Calculated properties

When Ga$_{4}$AlInAs$_{2}$Sb$_{4}$ (space group C2) is calculated with r2SCAN, the maximum phonon frequency at Γ (simulation cell) is 332.5 1/cm and the formation energy referenced to the Imm2 phases of Ga$_{2}$AlAsSb$_{2}$ and Ga$_{2}$InAsSb$_{2}$ is -0.250 meV per atom. When ZrNbSi$_{2}$Sb$_{2}$ (space group P4mm) is calculated with PBEsol, the volume per atom is 18.8 Å3/atom. When Nb$_{2}$FePtSn$_{2}$ (space group I$\bar{4}$2d) (-1.5% (100) biaxial strain) is calculated with r2SCAN, the volume per atom is 18.6 Å3/atom. When HfVC (space group Fmmm) is calculated with HSE06, the lowest zone-centre optic mode frequency (negative when imaginary) is 41.81 1/cm. We ran PBE0+SOC on CsCuSe (space group Cmcm) (under uniaxial strain of -2.4% in the [100] direction) and found that its calculated min. direct gap is 3.382 eV, its E$_{strain}$ is 1.107 meV per atom and its uniaxial stress (+ tensile, − compressive) is -0.389 GPa. When LuZn (space group Pm$\bar{3}$m) (with the lattice vectors of ZrZn) is calculated with r2SCAN, the density of states within about 0.2 eV of the Fermi energy is 0.720 states/eV per atom, the average electron speed at the Fermi level is 4.544 10⁵ m/s, the Drude plasma energy ħω_p averaged over directions is 5.202 eV and the orientation-averaged ρλ product is 9.989 10⁻¹⁶ Ω m². When CdZn$_{5}$S$_{4}$Se$_{2}$ (space group P3m1) is calculated with PET-MAD-S 1.6 (machine-learned potential), the volume per atom is 21.5 Å3/atom. When ordered W$_{0.5}$Mo$_{0.5}$Co (space group Cmmm) is calculated with LAK, the density of states within about 0.2 eV of the Fermi energy is 0.566 states/eV per atom. When alpha-VIr (under uniaxial strain of -0.5% in the [100] direction) is calculated with HSEsol, the volume per atom is 13.1 Å3/atom. In the lab, unstrained VIr (Cmmm) shows a volume of 13.67 Å³/atom (diffraction). When TlAlPAs (space group R3m) is calculated with PET-OMAD-S (machine-learned potential), the lowest zone-centre optic mode frequency (negative when imaginary) is 45.91 1/cm, the directionally averaged lattice thermal conductivity κ$_{L}$ at 300 K is 15.57 W/(m·K), the κ$_{L}$ (⊥ c, 300 K) is 17.18 W/(m·K), the lattice thermal conductivity in the c direction at 300 K is 12.34 W/(m·K) and the average lattice thermal conductivity of the isotopically pure crystal at 300 K is 15.62 W/(m·K). When AgCu$_{3}$Al$_{2}$ (space group Cmmm) is calculated with PBEsol, the density of states within about 0.2 eV of the Fermi energy is 0.250 states/eV per atom. We ran HSE12s on TaCr$_{2}$ (space group I4$_{1}$/amd) and found that its calculated bandgap is 0.00 eV.